DFT results

We ran PBE on Co3NiCu (space group R3m) (+1.6% uniaxial strain along [0001]) and found that its magnetic moment per atom is 1.10 μ_B/atom. We ran HSE06 on Ba2SmCu3O7 (space group Pmmm) and found that its magnetic moment per atom is 0.38 μ_B/atom. We ran LAK on VWO5 (space group Pmn21) (+2.4% biaxial strain in the (001) plane) and found that its magnetic moment per atom is 0.14 μ_B/atom. When Pd3Co3GeSi2 (space group P-6) is calculated with WC, the magnetic moment per atom is 0.20 μ_B/atom. We ran WC on TiV2NbO8 (space group Cmm2) and found that its magnetic moment per atom is 0.25 μ_B/atom. When AgCrSSe (space group R3m) (at 3 GPa) is calculated with PBEsol+U, the magnetic moment per atom is 0.75 μ_B/atom. When Fe2MnPt3Ni2 (space group Pmmm) is calculated with rVV10 (remark: not the ground state), the magnetic moment per atom is 1.39 μ_B/atom. When CuMnF5 (space group P21/c) is calculated with r2SCAN, the magnetic moment per atom is 0.00 μ_B/atom. When Mo3Fe3Sn2 (space group R-3m) is calculated with PW91, the magnetic moment per atom is 0.66 μ_B/atom. When RuAg4 (space group P-1) is calculated with r2SCAN (remark: not the ground state), the magnetic moment per atom is 0.00 μ_B/atom. We ran LDA on cubic CaVO3 (space group Pm-3m) (at 12 GPa) (remark: doubtful) and found that its magnetic moment per atom is 0.05 μ_B/atom. We ran AM05 on C1b NiMnSb and found that its magnetic moment per atom is 1.33 μ_B/atom. In experiments on it, the saturation moment per atom is 1.283 μB.